Calculated properties

[HSE06] LaCuGeTe2Se (space group Cmcm): calculated electronic band gap = 0.94 eV
[HSE06] strontium monotelluride (space group No. 194): calculated electronic band gap = 2.63 eV; vs observed: SrTe (Fm-3m): smallest direct gap 3.6 eV (optical spectroscopy)
[HSE06] LiCo2O4 (space group P2/m): calculated electronic band gap = 2.41 eV
[HSE06] S4Sn3Sr (space group No. 160): calculated electronic band gap = 1.21 eV
[G0W0 with spin-orbit coupling] Ge5H2I2 (space group No. 164): calculated electronic band gap = 1.29 eV
[HSE06] CoIK2O6 (space group No. 139): calculated electronic band gap = 1.86 eV
[r2SCAN] Li3NbS4 (space group No. 221): calculated electronic band gap = 0.00 eV
[r2SCAN] CaSnN2 (space group Pna21): calculated electronic band gap = 1.80 eV; vs observed: CaSnN2 (R-3m): band gap 2.3 eV (UV-vis diffuse reflectance)
[DD-RSH-CAM with spin-orbit coupling] CaCd2P2 (space group No. 164): calculated electronic band gap = 1.57 eV; vs observed: band gap 1.58 eV (powder, photoluminescence)
[HSE06] BK3N2 (space group No. 136): calculated electronic band gap = 2.47 eV
[HSE06] ScAlO3 (space group R3c): calculated electronic band gap = 6.66 eV
[r2SCAN] H4TcTh (space group No. 187): calculated electronic band gap = 0.00 eV
[r2SCAN+rVV10] B2F7K (space group No. 5): calculated electronic band gap = 8.90 eV
[HSE06] AgF3Mg (space group No. 148): calculated electronic band gap = 3.99 eV
[G0W0 with spin-orbit coupling] Ca2H5Rh (space group No. 107): calculated electronic band gap = 1.61 eV
[HSE06] CuScSe2 (space group No. 12): calculated electronic band gap = 1.54 eV
[PBEsol] CaPtBi (space group F-43m): calculated electronic band gap = 0.00 eV
[HSE06] GaH2N (space group No. 164): calculated electronic band gap = 4.56 eV
[HSE06] Cs2SiTe3 (space group No. 12): calculated electronic band gap = 1.84 eV
[HSE06] F3LiRa (space group No. 221): calculated electronic band gap = 9.09 eV
[r2SCAN] Cu4ZnZr3 (space group No. 229): calculated electronic band gap = 0.00 eV
[HSE06] H6LuSrTc (space group No. 156): calculated electronic band gap = 2.09 eV
[HSE06] BaBiMn2Sb (space group No. 63): calculated electronic band gap = 0.79 eV
[r2SCAN+rVV10] KLuTe2 (space group No. 166): calculated electronic band gap = 1.61 eV